DFT results

LiSbO3 (No. 70)
functional: DFT-r2SCAN
average volume per atom: 11.8 A^3/atom
measured: LiSbO3 (Pnna): volume = 10.78 Å³/atom (diffraction)

Gd5Ru2P5 (I4/mmm)
functional: DFT-r2SCAN
theoretical density: 7.35 g cm⁻³
energy relative to the most stable decomposition products: 57 meV/atom
atomization energy per atom: 5.57 eV per atom
electronic DOS g(EF): 0.35 per eV per atom